r2SCAN meta-GGA run on NbGaBa₂O₆ [Fm3̄m], +1.5% equibiaxial strain in (111) finished: average volume per atom = 13.4 A^3/atom
PET-MAD-S 1.6 (machine-learned potential) run on HgLi₂Cl₄ [I4̄2m], at p = 0.5 GPa finished: average volume per atom = 23.8 A^3/atom
r2SCAN+SOC run on AuSr₂ [Pnnm] finished: average volume per atom = 41.4 A^3/atom
r2SCAN meta-GGA run on Li₂O [P4₂/mnm], uniaxially strained by +0.75% along [100] finished: average volume per atom = 9.4 A^3/atom; vs experimental value: unstrained Li2O (Fm-3m): volume 8.22 Å³/atom (diffraction)
HSE12s run on spinel Ni₂GeO₄, at p = 12 GPa finished: average volume per atom = 9.4 A^3/atom
PET-OMat-S (machine-learned potential) run on Sc₂Y₂Se₃S [Pm] finished: average volume per atom = 21.7 A^3/atom
DFT (PBEsol) run on BaSiF₆ [Fm3̄m], +4.5% equibiaxial strain in (001) finished: average volume per atom = 21.0 A^3/atom; vs experimental value: unstrained BaSiF6 (R-3m): volume 13.08 Å³/atom (diffraction)
r2SCAN meta-GGA run on Ti3VC3N [R3m] finished: average volume per atom = 9.6 A^3/atom